Simulation summary

titanium dioxide (space group Fd3̄m, No. 227), under uniaxial strain of -0.8% in the [001] direction / HSE06 / calculated lowest direct band-gap energy E_dir: 4.748 eV [lab value: unstrained TiO2 (anatase, I41/amd): smallest direct gap = 3.98 eV (experiment quoted from earlier work)]
BiSbTe₃ (space group R3m, No. 160), under 1.5 GPa pressure / PBE+D3(BJ) / relative volume variation: -3.190 %
LaYAl2O6 (space group P4/mmm) / PBE (remark: doubtful: it includes the strain energy of another functional's geometry) / formation energy per atom: -3.39 eV per atom
Cd₄SSeTe₂ (space group Pm, No. 6), under 1.5 GPa pressure / PBE / lattice parameter along the a axis: 6.230 Å / lattice parameter b: 4.435 Å / cell length c: 8.899 Å / ρ: 5.511 g/cm³ / avg. NN distance rNN: 2.645 Å / d_min(Cd–first shell): 2.551 Å
Nb2MoS4Se2, sheet / PW91 (remark: doubtful: the gap is so narrow that the bands may be crossed or inverted) / calculated lowest direct band-gap energy E_dir: 0.169 eV
PtPbSe₄, sheet / HSE06 / calculated VBM–CBM gap: 0.49 eV
BaPbSn2O6 (space group Amm2), +1% biaxial strain in the (001) plane, other dimensions held / PBE / electron band mass: 0.22 m₀
Zn₂SeTe (space group Pm, No. 6), -2.25% equibiaxial strain in (001), other strain components zero / HSE06@PBE / calculated VBM–CBM gap: 2.00 eV [lab value: unstrained ZnSe0.5Te0.5 (alloy, F-43m): band gap = 2.12 eV]
Cu₃TeS₃Cl (space group R3m, No. 160) / HSE06 / calculated VBM–CBM gap: 1.77 eV
Cr₂Cl₅ (space group C2/c, No. 15) / r2SCAN / total magnetic moment per atom: 1.00 Bohr magnetons per atom
AlY₂N₃ (space group P6₃mc, No. 186) / PBEsol / Hill-averaged shear modulus GH: 37.23 GPa / VRH Young's modulus: 102.0 GPa / stiffness matrix element C11: 180.0 GPa / stiffness matrix element C12: 110.4 GPa / stiffness matrix element C13: 113.2 GPa
TiHfSr₂O₆ (space group Pmm2, No. 25) / PBEsol / volume: 12.9 Å³/atom